| formula | symmetry | case | method | remark | result | experiment |
|---|---|---|---|---|---|---|
| CsCl-type CsAu | Pm-3m | -2.4% uniaxial strain along [001] | PBE+D4 | - | theoretical electronic band gap 0.95 eV | unstrained CsAu (CsCl type, Pm-3m): optical gap = 2.6 eV (298 K) |
| HfWO5 | No. 6 | - | PET-MAD-S 1.6 (machine-learned potential) | - | average volume per atom 13.5 Å³/atom | - |
| PdNi3GeSi3 | No. 6 | at 16 GPa | PBE | - | lattice parameter a 5.221 angstrom; cell length b 3.324 angstrom; unit cell dimension c 5.647 angstrom; mass density 7.445 g/cc; mean NN distance 2.288 angstrom; distance from palladium to the closest atom in its first coordination shell 2.332 angstrom | - |
| tetragonal potassium hexabromostannate | - | - | HSE06@PBE | - | theoretical electronic band gap 2.58 eV | - |
| IrPtNi2Si4 | Pm | -0.5% uniaxial strain along [001] | r²SCAN | - | largest Ir–ligand distance in the first coordination shell 2.834 angstrom; average strain perpendicular to the loading direction 0.150 % | - |
| FeZnO2 | No. 187 | - | vdW-DF-cx | not the ground state | average DOS within approximately ±0.2 eV of the Fermi level 0.751 states/eV per atom; average band velocity magnitude at EF 1.682 10⁵ m/s; near-EF spin polarization -96.38 %; highest spin magnetic moment among all atomic sites 3.632 μ_B | - |
| TaNbN2 | No. 156 | at 20 GPa | r²SCAN | - | average DOS within approximately ±0.4 eV of the Fermi level 0.256 states/eV per atom | - |
| Lu4PdGe8 | No. 25 | - | LDA | - | average volume per atom 18.7 Å³/atom | - |
| CsTlPb2F6 | R3 | - | SevenNet-0 (machine-learned potential) | - | incompressibility 28 GPa | - |
| CuPt-ordered Ga2PAs | - | - | PBEsol+D3(BJ) | - | average volume per atom 21.2 Å³/atom | - |
| Co2Al5 | No. 194 | +2.4% biaxial strain in the (0001) plane | PET-MAD-S 1.6 (machine-learned potential) | - | average volume per atom 14.0 Å³/atom | unstrained Co2Al5 (P63/mmc): volume = 13.67 Å³/atom (diffraction) |
| Ba2SrTi3O9 | No. 156 | +2% uniaxial strain along [1-100] | MACE-MPA-0+D3(BJ) (machine-learned potential) | - | average volume per atom 12.9 Å³/atom | - |
| manganese sulfide (MnS) | No. 225 | - | PBEsol | not the ground state; without LO-TO splitting | highest phonon wavenumber at q = 0 (without LO–TO splitting) 259 cm^-1 | highest zone-centre phonon = 185 cm⁻¹ (rock salt, infrared reflectance) |
| In2Te3 | - | sheet, on the lattice of Sb2Te3 | LDA | - | lowest zone-center optical phonon frequency (negative if imaginary) -58.99 cm^-1 | - |
| Hf3V2S2Se8 | No. 156 | - | PBE+D3(BJ) | - | average volume per atom 21.6 Å³/atom | - |
| trimolybdenum phosphide (Mo3P) | No. 121 | -2.4% biaxial strain in the (001) plane | r²SCAN | - | average volume per atom 14.1 Å³/atom | unstrained Mo3P (I-42m): volume = 14.46 Å³/atom (173 K, diffraction) |
| InGa3Se3S | No. 156 | - | PET-MAD-S 1.6+D3(BJ) (machine-learned potential) | - | lowest zone-center optical phonon frequency (negative if imaginary) 20.17 cm^-1 | - |
| Sn3Si3C4Ge2 | P3m1 | -4.5% uniaxial strain along [1-100], other dimensions held | rev-vdW-DF2 | - | mean NN distance 2.104 angstrom; distance from carbon to the closest atom in its first coordination shell 1.876 angstrom; largest C–ligand distance in the first coordination shell 2.164 angstrom | - |
| Hf6CN5 | No. 164 | +1% uniaxial strain along [1-100], other dimensions held | PET-OMat-S (machine-learned potential) | - | ΔE vs. the undeformed cell 1.597 meV/atom; uniaxial normal stress (compression negative) 4.260 GPa | - |
| Nd3Mn2Ga5Sn4 | Immm | - | PBE | - | formation energy -0.36 eV/atom | - |
| Pd2GeBi | Cm | +1% uniaxial strain along [100] | PW91 | - | average DOS within approximately ±0.2 eV of the Fermi level 0.356 states/eV per atom | - |
| Cs2TaNbO6 | No. 123 | - | MACE-MPA-0 (machine-learned potential) | - | modulus of rigidity (Hill average) 106.1 GPa; Hill Young's modulus EH 262.5 GPa; second-order elastic constant C11 309.5 GPa; second-order elastic constant C12 94.59 GPa; second-order elastic constant C13 94.59 GPa; second-order elastic constant C33 309.9 GPa | - |
| CuPt-ordered In2PAs | - | - | HSE03 | - | theoretical electronic band gap 0.47 eV | - |
| Sn2Pb2SSe3 | Pm | - | LDA | - | CBM effective mass 0.18 m₀ | - |
| In5GaBi6 | P-4m2 | - | LDA | doubtful | average DOS within approximately ±0.4 eV of the Fermi level 0.244 states/eV per atom | - |
| GaAl3O6 | No. 148 | - | LDA (VWN) | - | theoretical electronic band gap 4.85 eV | GaAl3O6 (alloy, R-3c): band gap = 7.88 eV (film, XPS energy-loss onset) |
| BaSrF2Cl2 | No. 166 | - | HSE06@PBE | - | theoretical lowest direct bandgap 6.037 eV | - |
| WSnS4 | No. 156 | - | r2SCAN+rVV10 | - | lattice parameter a 3.465 angstrom; unit cell dimension c 11.91 angstrom; mass density 5.773 g/cc; mean NN distance 2.487 angstrom | - |
| ScAgF4 | No. 166 | - | PET-MAD-S 1.6+D3(BJ) (machine-learned potential) | - | modulus of rigidity (Hill average) 28.38 GPa; Hill Young's modulus EH 76.95 GPa; second-order elastic constant C11 134.9 GPa; second-order elastic constant C12 83.65 GPa; second-order elastic constant C13 62.20 GPa; second-order elastic constant C33 120.2 GPa | - |
| AgGaSeTe | Cm | -2.4% uniaxial strain along [001], other dimensions held | r2SCAN+rVV10 | - | average DOS within approximately ±0.2 eV of the Fermi level 0.350 states/eV per atom; average band velocity magnitude at EF 6.865 10⁵ m/s | - |
| K2SnCl6 | P21/c | - | HSEsol | - | theoretical lowest direct bandgap 4.193 eV | - |
| AlB3N4 | No. 38 | at 1 GPa | rVV10 | - | lattice parameter a 2.650 angstrom; cell length b 12.77 angstrom; unit cell dimension c 9.425 angstrom; mass density 2.404 g/cc; mean NN distance 1.517 angstrom; distance from nitrogen to the closest atom in its first coordination shell 1.366 angstrom | - |